Calculated properties

We ran HSE06@PBE on rock-salt MgSe (Fm-3m, No. 225) (+3% strain along the [110] axis, no transverse cell relaxation) and found that its calculated energy band gap is 2.44 eV. Measurements on unstrained MgSe (zinc blende, F-43m) find a band gap of 4.05 eV (300 K).
We ran PBEsol on BeCdSSe (P3m1) (-1.5% biaxial strain in the (0001) plane) and found that its a is 3.740 Å, its unit cell dimension c is 6.632 Å, its calculated density is 4.804 g/cm^3, its average distance from each atom to its closest neighbor is 2.275 Å, its smallest first-neighbour distance of selenium is 2.192 Å and its maximum first-shell Se–neighbour separation r_max is 2.192 Å.
We ran PET-OMAD-S (machine-learned potential) on AlBN2 (Cm, No. 8) and found that its longitudinal sound velocity v_l (polycrystalline) is 11.87 km s⁻¹, its polycrystalline shear wave velocity is 6.992 km s⁻¹ and its Debye temperature Θ_D from the average sound velocity is 1149 K.
We ran PBEsol on YGa2 (P6/mmm, No. 191) ((0001)-plane biaxial strain: +1.2%) and found that its mean atomic volume is 20.5 A^3/atom. Experiment gives unstrained YGa2 (P6/mmm) a volume of 21.10 Å³/atom (diffraction).
We ran PBEsol on K2AgP (Cmcm, No. 63) and found that its isotropic shear modulus μ (Hill approximation) is 12.78 GPa, its modulus of elasticity (Hill average) is 32.80 GPa, its Poisson's ratio (Hill) is 0.283, its longitudinal sound velocity v_l (polycrystalline) is 3.583 km s⁻¹ and its polycrystalline shear wave velocity is 1.971 km s⁻¹.
When HfSnSe4 (I-4) is calculated with PET-OMAD-S (machine-learned potential), the isotropic shear modulus μ (Hill approximation) is 7.24 GPa, the modulus of elasticity (Hill average) is 18.22 GPa, the second-order elastic constant C11 is 19.64 GPa, the second-order elastic constant C12 is 3.59 GPa, the second-order elastic constant C13 is 13.31 GPa and the second-order elastic constant C33 is 24.86 GPa.
We ran PBEsol on AlBP2 (P-4m2, No. 115) ((110)-plane biaxial strain: -2.25%) and found that its a is 3.465 Å, its unit cell dimension c is 5.097 Å, its calculated density is 2.709 g/cm^3, its average distance from each atom to its closest neighbor is 2.093 Å, its smallest first-neighbour distance of aluminum is 2.289 Å and its maximum first-shell Al–neighbour separation r_max is 2.289 Å.
We ran LDA (VWN) on ZrTa3C4 (Pmmm, No. 47) and found that its density of states within about 0.2 eV of the Fermi energy is 0.326 states/eV per atom.